{"formula": "ordered Ca5Mg0.5Cd0.5", "sg": "No. 139", "xc": "LDA", "volume [Å³/atom]": 33.9}
{"formula": "TiIrCu intermetallic", "sg": "No. 63", "xc": "HSE", "average DOS within approximately ±0.2 eV of the Fermi level [states/eV per atom]": 0.192}
{"formula": "cadmium mercury magnesium sulfide (CdHgMg5S7)", "sg": "No. 160", "xc": "HSE", "calculated bandgap [eV]": 2.30}
{"formula": "In4GaPAs4", "sg": "R3m", "xc": "PET-MAD-S 1.6 (machine-learned potential)", "formation enthalpy [eV atom⁻¹]": -0.38}
{"formula": "AlPO4", "sg": "No. 4", "case": "under biaxial strain of +2.4% in the (001) plane", "xc": "HSE", "remark": "without LO-TO splitting", "top zone-centre optical mode [cm^-1]": 1283}
{"formula": "magnesium lutetium nitride (MgLu2N)", "sg": "No. 194", "case": "with the lattice vectors of MgSc2N", "xc": "HSEsol", "calculated bandgap [eV]": 0.00}
{"formula": "tin lead oxide (SnPb2O6)", "sg": "No. 12", "xc": "r²SCAN", "formation enthalpy [eV atom⁻¹]": -1.21}
{"formula": "yttrium tungsten nitride (YWN3)", "sg": "No. 161", "xc": "PET-OMat-S+D3(BJ) (machine-learned potential)", "volume [Å³/atom]": 12.1}
{"formula": "HfTaAu intermetallic", "sg": "No. 129", "xc": "GGA-PBEsol", "formation enthalpy [eV atom⁻¹]": -0.35}
{"formula": "alpha-SnS", "case": "uniaxial strain ε = -0.75% along [010]", "xc": "LDA", "remark": "doubtful: it relaxed to a cell whose proportions differ from the given one's by over 8%", "volume [Å³/atom]": 22.9, "experiment": "unstrained SnS (Pnma): volume = 24.31 Å³/atom (diffraction)"}
{"formula": "ZnAg3 intermetallic", "sg": "No. 47", "xc": "OFR2", "calculated bandgap [eV]": 0.00}
{"formula": "Sn3Ga3Au2CuZr3", "sg": "No. 2", "case": "under biaxial strain of -3% in the (010) plane", "xc": "r2SCAN+SOC", "average DOS within approximately ±0.4 eV of the Fermi level [states/eV per atom]": 0.386}
{"formula": "NiAu2Zn intermetallic", "sg": "No. 47", "xc": "MACE-MPA-0 (machine-learned potential)", "incompressibility [GPa]": 131}
{"formula": "MgYCu2 intermetallic", "sg": "No. 225", "case": "with the lattice vectors of MgYAu2", "xc": "GGA-PBEsol", "ρ(300 K) [uOhm cm]": 39.9}
{"formula": "CuZn2WAs4", "sg": "I-42m", "xc": "HSE", "remark": "without LO-TO splitting", "top zone-centre optical mode [cm^-1]": 268}
{"formula": "AuK3Rb2O2Te", "sg": "No. 25", "xc": "LDA", "remark": "doubtful: it includes the strain energy of another functional's geometry", "formation enthalpy [eV atom⁻¹]": -1.15}
{"formula": "tin lead silicide (SnPbSi)", "sg": "No. 156", "xc": "SevenNet-l3i5 (machine-learned potential)", "remark": "doubtful: it relaxed to a cell whose proportions differ from the given one's by over 8%", "lowest zone-center optical phonon frequency (negative if imaginary) [cm^-1]": 22.70}
{"formula": "ordered Hf0.5Zr0.5O2", "sg": "No. 13", "xc": "HSE", "calculated bandgap [eV]": 5.79}
{"formula": "tantalum oxide (Ta2O5)", "sg": "No. 65", "case": "under biaxial strain of +2.4% in the (100) plane", "xc": "vdW-DF-cx", "volume [Å³/atom]": 14.3, "experiment": "unstrained Ta2O5 (Pmmm): volume = 12.73 Å³/atom (diffraction)"}
{"formula": "Li7O2Cl3", "sg": "No. 139", "xc": "GGA-PBEsol", "low-frequency dielectric constant": 16.3}
{"formula": "bismuth oxide (BiO2)", "sg": "No. 15", "xc": "r2SCAN+D3(BJ)-ATM", "average electronic part of the relative permittivity": 6.285, "polarization-averaged long-wavelength refractive index": 2.507}
{"formula": "tin lead silicide (Sn3PbSi2)", "sg": "No. 44", "case": "under biaxial strain of +3.6% in the (100) plane", "xc": "r²SCAN", "average DOS within approximately ±0.2 eV of the Fermi level [states/eV per atom]": 0.142, "elastic strain energy [meV atom⁻¹]": 22.95, "average of the two in-plane principal stresses (tension taken as positive) [GPa]": 2.960}
{"formula": "Zr4FeNi intermetallic", "sg": "No. 97", "xc": "LAK", "average DOS within approximately ±0.4 eV of the Fermi level [states/eV per atom]": 0.980}
{"formula": "WPtRu", "sg": "P4/nmm", "xc": "r²SCAN", "volume [Å³/atom]": 14.9}